DFT results

## Cs₂LiVO₄ in Cmc2₁
r2SCAN + SOC results
r2SCAN band gap with spin-orbit coupling: 4.41 eV
lab value: optical gap = 3.7 eV (at an unstated temperature, by diffuse reflectance, on a polycrystalline sample)

## Sr6PdSb2 in P-62m
r2SCAN+rVV10 results
average Sr Bader charge: 1.21 e
average Pd Bader charge: -2.93 e
average Sb Bader charge: -2.18 e